DFT results

When rhombohedral MoS2 (+1.5% shear deformation between [1-100] and [0001]) is calculated with r2SCAN50, the calculated energy band gap is 3.64 eV.
When CsCl-type LaAs is calculated with MS0, the calculated energy band gap is 0.00 eV.
We ran DFT-HSE06 on the zinc nitride Zn3N2 [I4/mmm] (constrained to the Mn3N2 lattice) and found that its calculated energy band gap is 0.00 eV. When Zn3N2 (cubic anti-bixbyite, Ia-3) is measured, the band gap is 1.2 eV (film, optical transmittance and reflectance).
We ran DFT-r2SCAN on La2ScAg [I4/mmm] and found that its calculated energy band gap is 0.00 eV.
We ran TASK on Be8CoIrAl2 [P-4m2] (-0.5% uniaxial strain along [100]) and found that its calculated energy band gap is 0.54 eV.
We ran SCAN on the lead niobium oxide Pb2Nb2O7 [C2/m] and found that its calculated energy band gap is 2.95 eV.
When ordered Rb0.5K0.5CO [Cmcm] (+3% [010] uniaxial strain, lateral dimensions fixed) is calculated with DFT-HSE06, the calculated energy band gap is 3.28 eV.
We ran HSE03 on orthorhombic LiVPO5 and found that its calculated energy band gap is 2.57 eV.
When OsRuFe2P4 [Pm] is calculated with TM, the calculated energy band gap is 0.00 eV.
When the Ca-La-In compound CaLaIn4 [F-43m] is calculated with DFT-r2SCAN, the calculated energy band gap is 0.00 eV.
We ran HSE12 on the Fe-Zn-Al compound Fe2ZnAl [I4/mmm] (non-spin-polarized) and found that its calculated energy band gap is 0.00 eV.
We ran DFT-HSE06 on ordered Mg0.5Cd0.5S [P-4m2] and found that its calculated energy band gap is 3.04 eV.
We ran GW (G₀W₀@r2SCAN) on CuInSi2O6 [R3] (+1% biaxial strain parallel to (0001), zero out-of-plane strain) and found that its calculated energy band gap is 1.98 eV.
When ordered CsInAs0.75P0.25 [P1] is calculated with DFT-HSE06, the calculated energy band gap is 0.94 eV.
When O [I4/mmm] is calculated with HSE06+D3(BJ), the calculated energy band gap is 0.00 eV.
We ran DFT-PBEsol on the Ir-Cu-Zn compound Ir3CuZn4 [Cmcm] (remark: doubtful: it relaxed to a cell whose proportions differ from the given one's by over 8%) and found that its calculated energy band gap is 0.00 eV.